DFT results

At the PBEsol level, GaScBa2O5 [Imma] shows an E_form of -2.9 eV per atom. According to HSE06, MoTiLi2O6 [R3] has a theoretical band gap of 4.0 eV. According to PBE, Rh5ZrKAs2 [P4/mmm] has an E_form of -0.5 eV per atom. At the r²SCAN level, La3Ge2N6 [I4/mmm] shows a magnetic moment of 0.0 μB/atom. At the r²SCAN level, NbPS [Immm] shows a volume per atom of 16 Å^3/atom. When it is measured, the volume is 16.08 Å³/atom (diffraction). According to PBE, Cu2As [P4/nmm] has a volume per atom of 14 Å^3/atom. Experiment gives it a volume of 14.21 Å³/atom (diffraction). According to PBE, rock-salt LuS [Fm-3m] has a volume per atom of 20 Å^3/atom. When it is measured, the volume is 18.85 Å³/atom (diffraction). According to PBEsol, the Y3Si5 contact to 2.5 × 10²⁰ cm⁻³ doped Si with Sc first and 1/3 Sn in atomic plane 1 has a W_sep of 2.68 J/m^2. At the r²SCAN level, GaCl2 [Pnna] shows a theoretical band gap of 4.2 eV. At the r²SCAN level, NbEuF6 [P-1] shows an E_form of -3.6 eV per atom. According to PBEsol barriers and modes in the five-frequency model, antimony in copper at −1.5 GPa and 350 °C (remark: positive pressure is hydrostatic tension) has a log₁₀ solute diffusivity (cm²/s) of -16.53. At the r2SCAN+rVV10 level, Tl3IBr2 [P4/mmm] shows an E_form of -0.9 eV per atom. At the r²SCAN level, the (0001) surface of RbLi3Nb4O8 [P-3m1] (another cut) (remark: may be polar) shows a specific surface energy of 2.2 J/m^2. At the r²SCAN level, the (103) surface of NdNi2Ge2 [I4/mmm] shows a ΔE_ads of undissociated CH4 at the r²SCAN level of -0.19 eV. According to PBE bands corrected to HSE06 with PBE electron-phonon scattering, in an energy-diffusion equation, a 4H-Al3GaN4 drift region 3.2 µm thick with a doping level of 2 × 10¹⁵ cm⁻³ has a field strength for an electron impact ionisation rate of 10⁴ per cm of 6.31 MV/cm. At the r2SCAN+rVV10 level, ThTeS [Pnma] shows an E_form of -2.0 eV per atom. According to r²SCAN, β-BiF3 has an E_form of -2.6 eV per atom. In experiments on BiF3 (Pnma), the formation enthalpy is -899.6 kJ/mol (solution calorimetry). At the r²SCAN level, IrKB [P6_3/mmc] shows a density of 7.02 g/cm3, an energy relative to competing phases of 176 meV atom⁻¹, a cohesive energy (E_coh) of 4.82 eV per atom and a DOS at the Fermi level of 0.19 per eV per atom. According to LDA, Li4(SO4)S [P-42m] has a density of 2.13 g/cm3. According to r²SCAN, CH3|Ge2|Br at +0.45% strain with 6×10¹² holes per cm² has a ΔEg (Stark) of -34 meV. According to our DFT code (r2SCAN), as-grown cubic BN with 10^19.4 cm⁻³ Be doping (growth conditions: 1700 °C, anion share 1) (remark: an upper limit) has a log10 of the compensating charge concentration in cm⁻³ of 12. According to RPBE adsorption energies and vibrations in a desorption rate by detailed balance, the +1.5% strained Pd3Sn/Rh(111) surface at 170 °C has a temperature at which desorption occurs of 288 K. At the r2SCAN+rVV10 level, Ba2MgO6 [C2/c] shows an E_form of -2.0 eV per atom. According to r2SCAN+rVV10, ZrSrTeO6 [P312] has a volume per atom of 15 Å^3/atom. At the PBE level, PtSrLi(10-10) surface [P6_3/mmc] shows a specific surface energy of 0.6 J/m^2. According to VASP (PBEsol with hybrid band edges), GaSe:Cd,Te ([Cd] = 10^18 cm⁻³, [Te] = 10^20.5 cm⁻³) grown at 575 °C with anion share 1 has a log10 hole carrier concentration (cm-3) of 16.31, an acceptor ionization energy of 0.177 eV, a log10 of the compensating charge concentration in cm⁻³ of 17.52 and a supersaturation in energy terms of 0.459 eV. At the LDA level, Bi2NiEr2 [P-4m2] (remark: 4f moments left out) shows a magnetic moment of 0.0 μB/atom. At the r²SCAN level, AlWB MAB phase(111) surface shows an E_vac − EF of 4.4 eV. At the PBE level, Ca9Ba2Sb6 [P-31m] shows a volume per atom of 35 Å^3/atom. According to r²SCAN, BaPd2Si [Pmmn] has a DOS at the Fermi level of 0.366 per eV per atom. According to r²SCAN, BaNiSn3 [I4mm] has a magnetic moment of 0.0 μB/atom. According to VASP (PBEsol with hybrid band edges), a crystal of MoSe2 grown under hydrogen at 10^−2.5 bar, anion share 0.9 and a temperature of 1100 °C, with niobium doping of 10^18.5 per cm³ (remark: in holes, at the solubility limit) has a log₁₀(doping limit/cm⁻³) of 20.57.